At the MS2 level, a Zn_Al center in alpha-AlRbF4 [P4/mbm, No. 127] (1 in 4) shows a net spin magnetic moment per cell of 1 Bohr magnetons and a maximum site-projected spin moment of 0.247 Bohr magnetons.

According to r2SCAN, PdSe [P42/mmc] has a calculated Eg of 0.00 eV. As measured, PdSe (B34, P42/m) has a band gap of 0.2 eV (polycrystal, thermal gap, n-type).

According to PBEsol, the (001) face of tin germanide (SnGe3) [C2/m, No. 12] (21.5 Å film, hydrogen-capped) has an electron work function of 4.10 eV.

According to PBE, Al3Ga2P3As2 [Imm2, No. 44] has an a of 3.959 Å, a unit-cell edge length b of 19.78 Å, a c of 5.594 Å, a volumetric mass density of 3.511 g/cm3, an average nearest-neighbor distance ⟨dNN⟩ of 2.402 Å and a smallest interatomic separation of 2.387 Å.

According to r2SCAN, the (100) surface of PtNiGe2 [Pmn21] (7.2 Å film) has an average nearest-neighbor distance ⟨dNN⟩ of 2.383 Å, a vertical distance between the film's topmost and bottommost nuclei of 5.665 Å and a smallest interatomic separation of 2.303 Å.

According to SCAN, copper oxide (CuO) [P4_2/mmc, No. 131] has a DOS within ~0.2 eV of EF of 0.544 states/eV per atom and an average Fermi velocity of 3.016 10⁵ m/s.

At the r2SCAN level, a neutral Mo vacancy in MoPt2 [Immm] (27-atom cell) shows an average outward movement of the atoms coordinating the defect site of -0.002 Å and a largest displacement magnitude among host-lattice atoms of 0.056 Å.

According to r2SCAN, a V_Sn[0] center (site 2 of 4) in Sn4Ge7Si [P3m1, No. 156] (36-atom cell) has an average outward movement of the atoms coordinating the defect site of -0.556 Å and a largest displacement magnitude among host-lattice atoms of 0.587 Å.

According to HSE06@PBE, a sheet of Ga2SeS [P3m1] (2 layers) (remark: doubtful) has an E_vac − E_VBM of 6.35 eV.

According to PBEsol, the (11-20) wurtzite GaN surface (14.3 Å film) has an E_surf of 1.87 J/m².

At the PBE level, intermetallic HfZrZn2 [P4mm, No. 99] shows a DOS within ~0.2 eV of EF of 0.673 states/eV per atom.

At the WC level, Pt2Mo-type Ni2V [Immm, No. 71] shows a DOS within ~0.2 eV of EF of 0.849 states/eV per atom and an average Fermi velocity of 3.513 10⁵ m/s.

According to HSE06, the (001) face of lithium aluminum oxide (LiAlO2) [P4_12_12, No. 92] (4.7 Å film) has a calculated smallest direct gap of 5.028 eV.

At the PBE level, an In_Ta center in a sheet of tantalum sulfide (TaS2) (8.33% In) (remark: doubtful: differences from other cells or methods may come from unequal k-meshes, smearings or other settings) shows an electron work function of 5.21 eV.

According to PBEsol, a film with its surfaces parallel to the (001) planes of intermetallic MgPt2Al (about 10 Å thick (on the ordered crystal's own axes)) has an electron work function of 4.02 eV.

According to PBE0@PBE, the (010) Zn4S3Se surface [Cm, No. 8] (7.7 Å film) has an electron affinity of 2.80 eV.

At the LDA level, a two-dimensional structure of zirconium tin selenide (ZrSnSe4) [P2/m, No. 10] (2 layers) shows an energy of cleavage of 0.27 J/m².

According to GLLB-SC, Ga2TeSe [Cm] has a hole effective mass (harmonic mean over directions) of 0.464 m₀.

At the PBEsol level, a B_C center (site 2 of 5) in GeSi5C5Sn [P3m1, No. 156] (5% B) shows a DOS within ~0.4 eV of EF of 0.125 states/eV per atom.

According to PET-OMat-S (machine-learned potential), Cu substituting for Pd in PdSe2 [Pa-3] (1 in 8) has a substitution energy E_sub of 0.53 eV.

According to HSEsol, the (11-20) hexagonal WO3 surface [P6/mmm, No. 191] (4.9 Å film) has an electron work function of 6.21 eV. In experiments on WO3 (P21/c), the work function is 5.7 eV.

At the HSE06@PBE level, a two-dimensional structure of rhombohedral WS2 (3 layers) shows a calculated Eg of 1.64 eV. In the lab, WS2 (R3m) shows an optical gap of 2.12 eV (nanostructure, 1 layer, 12 K, reflection contrast).

According to PET-OMat-S (machine-learned potential), intermetallic Ag3LiCd2 [P-3m1, No. 164] has a bulk modulus B0 of 63 GPa.

At the LDA level, the (11-20) surface of FePd [R-3m] (9.3 Å film) (remark: doubtful: it includes the strain energy of another functional's geometry) shows an E_surf of 2.39 J/m².